Calculated properties

Task: estimate the r2SCAN result for Cs$_{2}$CdF$_{4}$ (I4/mmm, tetragonal).
Answer: magnetic moment 0.00 μ_B/atom

Q: What does r2SCAN+rVV10 give for CsCu$_{3}$O$_{2}$ (P$\bar{3}$m1, trigonal)?
A: The cell volume per atom is 20.1 Å3/atom.
When it is measured, the volume is 21.65 Å³/atom (diffraction).

Task: estimate the HSE06 result for Si(NH2)2 (Cmc21).
Answer: calculated band gap E$_{g}$ 2.06 eV

Task: estimate the HSE06 result for alpha-silver gallate.
Answer: formation energy per atom -1.28 eV per atom

Q: What does r2SCAN give for BaAu$_{4}$Sn$_{12}$ (Im$\bar{3}$, cubic)?
A: The cell volume per atom is 26.6 Å3/atom.

Task: estimate the r2SCAN+U result for Tl$_{2}$NiMnO$_{6}$ (R3, rhombohedral) (remark: the magnetic order is undecided).
Answer: magnetic moment 0.10 μ_B/atom

Task: estimate the r2SCAN result for Na$_{5}$AgSb$_{2}$S$_{6}$ (Pm, monoclinic).
Answer: volumetric mass density 3.15 g/cm³ and E$_{coh}$ per atom 3.10 eV per atom

Q: What does r2SCAN+rVV10 give for CaHBr (R-3m)?
A: The cell volume per atom is 22.4 Å3/atom.
Measurements on CaHBr (P4/nmm) find a volume of 19.62 Å³/atom (diffraction).

Task: estimate the r2SCAN+D4 result for GeSbCl (Pnnm, orthorhombic).
Answer: magnetic moment 0.00 μ_B/atom

Q: What does rev-vdW-DF2 give for TiAsTe (Immm, orthorhombic)?
A: The formation energy per atom is -0.72 eV per atom.

Task: estimate the r2SCAN result for Ti$_{2}$NbSb (P4$_{2}$/mmc, tetragonal).
Answer: volumetric mass density 7.15 g/cm³, energy above the convex hull of competing phases 28 meV per atom, E$_{coh}$ per atom 4.98 eV per atom and DOS at E$_{F}$ 0.81 per eV per atom

Task: estimate the r2SCAN, averaged at 300 K result for LiHf$_{2}$N$_{3}$ (Cmce, orthorhombic).
Answer: mean hole effective mass m$_{h}$* 0.759 m_e

Task: estimate the derived from perturbation theory for the dielectric response (r2SCAN) result for zirconium(IV) bromide (ZrBr$_{4}$) (Cmmm, orthorhombic).
Answer: refractive index for light polarised along the slowest principal axis 2.14 and max. principal BEC of Zr 6.05 e

Q: What does PBEsol give for LiMgIrAl (F$\bar{4}$3m, cubic)?
A: The intrinsic (phonon-limited) resistivity along the easy transport direction at room temperature is 5.93 μΩ cm, the maximum-to-minimum directional resistivity ratio is 1.00, the resistivity due to phonon scattering at 77 K, calculated with Ziman's formula is 0.87 μΩ cm, the temperature coefficient of resistivity (TCR) due to electron-phonon scattering at room temperature is 0.38 % per K, the Drude scattering time τ at room temperature is 17.9 fs and the Drude plasma frequency ω$_{p}$ from PBEsol is 6.78 eV.

Q: What does HSE06 give for Na2CuSbCl6 (R3)?
A: The calculated minimum vertical gap between the valence and conduction bands is 3.68 eV.

Task: estimate the r2SCAN result for silver tetrachloropalladate(II) (Ag$_{2}$PdCl$_{4}$) (Cmce, orthorhombic).
Answer: electron effective mass m* 3.65 m_e

Q: What does PBEsol give for Zr$_{3}$B$_{4}$C (R$\bar{3}$m, rhombohedral)?
A: The fully quasi-harmonic average linear thermal expansivity at room temperature using the PBEsol functional is 5.2 10⁻⁶/K and the PBEsol percentage of the other modes' thermal expansion cancelled at room temperature by phonons that stiffen on expansion is 0.0 %.

Task: estimate the r2SCAN+D4 result for CdGa2Ge2Te2Br2 (P-3m1).
Answer: cell volume per atom 28.4 Å3/atom

Q: What does r2SCAN+rVV10 give for tetragonal Rb2KZn2F7 (I4/mmm)?
A: The min. optical phonon freq. (Γ point) is 52 1/cm and the maximum zone-center phonon frequency with LO-TO splitting is 493 1/cm.

Task: estimate the r2SCAN result for NbBeB (Immm, orthorhombic).
Answer: magnetic moment 0.00 μ_B/atom

Q: What does r2SCAN+rVV10 give for InI (Cmcm)?
A: The cell volume per atom is 36.0 Å3/atom.
Experiment gives it a volume of 37.35 Å³/atom (diffraction).

Q: What does r2SCAN give for Ca$_{7}$Mg$_{5}$Te$_{4}$O$_{24}$ (P1, triclinic)?
A: The optical dielectric constant is 3.44, the min. optical phonon freq. (Γ point) is 84 1/cm, the maximum zone-center phonon frequency with LO-TO splitting is 777 1/cm and the average frequency of the IR-active modes is 161 1/cm.

Task: estimate the PBEsol, quasi-harmonic to first order result for beta′-AgZn.
Answer: mean linear thermal expansivity at room temperature calculated with the PBEsol functional 21.8 10⁻⁶/K and thermodynamic Gruneisen parameter γ$_{th}$ from PBEsol at room temperature 2.76

Q: What does r2SCAN give for Li3BiBrCl5 (P1)?
A: The optical dielectric constant is 3.47, the min. optical phonon freq. (Γ point) is 62 1/cm, the maximum zone-center phonon frequency with LO-TO splitting is 346 1/cm and the average frequency of the IR-active modes is 107 1/cm.

Task: estimate the r2SCAN, from the optical spectrum result for TiTeSe (P2/m, monoclinic).
Answer: free-carrier plasma energy 1.50 eV

Q: What does r2SCAN give for KOCN (Pnma)?
A: The formation energy per atom is -1.08 eV per atom.

Task: estimate the r2SCAN+rVV10 result for tetragonal BiOBr (P4/nmm).
Answer: volumetric mass density 8.08 g/cm³, energy above the convex hull of competing phases -90 meV per atom and E$_{coh}$ per atom 3.59 eV per atom
Experimentally, it has a density of 8.08 g/cm³ (tetragonal, 298 K).

Q: What does r2SCAN give for K$_{2}$LiBF$_{6}$ (Fm$\bar{3}$m, cubic)?
A: The formation energy per atom is -2.85 eV per atom.

Task: estimate the r2SCAN result for NaAlSi$_{3}$O$_{8}$ (Pc, monoclinic) (remark: without LO-TO splitting).
Answer: highest optical phonon frequency at Γ 1172 1/cm

Task: estimate the optB86b-vdW result for LiCu$_{5}$Br$_{6}$ (P3m1, trigonal).
Answer: cell volume per atom 22.3 Å3/atom

Q: What does r2SCAN give for HfMoP (I4/mmm, tetragonal)?
A: The volumetric mass density is 10.52 g/cm³, the energy above the convex hull of competing phases is 213 meV per atom, the E$_{coh}$ per atom is 5.95 eV per atom and the DOS at E$_{F}$ is 0.73 per eV per atom.

Q: What does r2SCAN give for MoReO$_{6}$ (P4/mmm, tetragonal)?
A: The formation energy per atom is -1.88 eV per atom.